Computed values

Na2GeO3 (space group Cmc21) (+1.5% biaxial strain in the (001) plane) was studied in PET-OMat-S (machine-learned potential), where its volume per atom equals 14.7 Å^3/atom. Measurements on unstrained Na2GeO3 (Cmc21) find a volume of 13.83 Å³/atom (diffraction).

rocksalt silver monochloride (space group #225) was studied in r2SCAN meta-GGA, where its volume per atom equals 21.3 Å^3/atom. In experiments on it, the volume is 21.33 Å³/atom (diffraction).

S2Se2TiW (space group #187) was studied in optB88-vdW, where its volume per atom equals 20.7 Å^3/atom.

HfPt2S8Sn (space group #12) was studied in PET-OMat-S (machine-learned potential), where its volume per atom equals 22.2 Å^3/atom.

Within rigid-ion Morse (force field), rutile tin(IV) oxide (space group #136) ((110)-plane biaxial strain: -0.75%) is found to have a volume per atom of 11.8 Å^3/atom. When unstrained SnO2 (P42/mnm) is measured, the volume is 11.92 Å³/atom (diffraction).

Within PET-OMat-S (machine-learned potential), Co3GeIrSi3 (space group #146) (P = 2.5 GPa) is found to have a volume per atom of 11.9 Å^3/atom.

Within PBE+D3(BJ), NbS3TeW (space group #156) is found to have a volume per atom of 19.2 Å^3/atom.

ordered PbS0.75Se0.25 (space group #47) ((001)-plane biaxial strain: -3.6%) was studied in DFT (PBEsol), where its volume per atom equals 25.2 Å^3/atom.

AuCs (space group Pm-3m) was studied in DFT (PBEsol), where its volume per atom equals 36.3 Å^3/atom. In the lab, AuCs (Pm-3m) shows a volume of 38.71 Å³/atom (diffraction).

Within DFT-LDA, diantimony trisulfide (space group #164) is found to have a volume per atom of 23.5 Å^3/atom. Experimentally, Sb2S3 (Pnma) has a volume of 24.25 Å³/atom (173 K, diffraction).

TiWO5 (space group Pmn21) was studied in PET-OMat-S (machine-learned potential), where its volume per atom equals 13.6 Å^3/atom.

Within PBE+U, NiO4SnTl (space group #164) is found to have a volume per atom of 15.4 Å^3/atom.

Within PBE+D3(BJ), CdO2Sn (space group #99) is found to have a volume per atom of 17.0 Å^3/atom.

Within MEAM (force field), Co2Mn (space group #164) is found to have a volume per atom of 11.3 Å^3/atom.

Within DFT (PBE), Ga2InSb3 (space group #186) is found to have a volume per atom of 32.2 Å^3/atom.

Within r2SCAN meta-GGA, bismuth sesquioxide (space group #132) is found to have a volume per atom of 16.9 Å^3/atom. In experiments on Bi2O3 (P-421c), the volume is 16.88 Å³/atom (diffraction).

Within rev-vdW-DF2, epsilon-molybdic anhydride (+0.5% axial strain in the [010] direction) is found to have a volume per atom of 12.8 Å^3/atom. As measured, unstrained MoO3 (Pnma) has a volume of 12.69 Å³/atom (diffraction).

Within revPBE, ordered Sr0.5Ca0.5TiO3 (space group #63) is found to have a volume per atom of 12.0 Å^3/atom.

IrNi3Si8 (space group #166) was studied in DFT (PBE), where its volume per atom equals 14.0 Å^3/atom.

Within DFT (PBEsol), B2 ruthenium monosilicide ((001)-plane biaxial strain: -1%) is found to have a volume per atom of 12.2 Å^3/atom.

Within DFT (PBE), N2TaV (space group #38) ((001)-plane biaxial strain: +1.6%) is found to have a volume per atom of 10.1 Å^3/atom.

As5Ga4In2P (space group #6) ((001)-plane biaxial strain: +2.4%) was studied in PET-MAD-S 1.6 (machine-learned potential), where its volume per atom equals 25.1 Å^3/atom.

Rb4S4Sn (space group #215) was studied in DFT (PBE), where its volume per atom equals 35.4 Å^3/atom. In the lab, Rb4S4Sn (P-43n) shows a volume of 33.81 Å³/atom (294 K, diffraction).

Within TPSS, In3NPAs (space group Cm) is found to have a volume per atom of 23.3 Å^3/atom.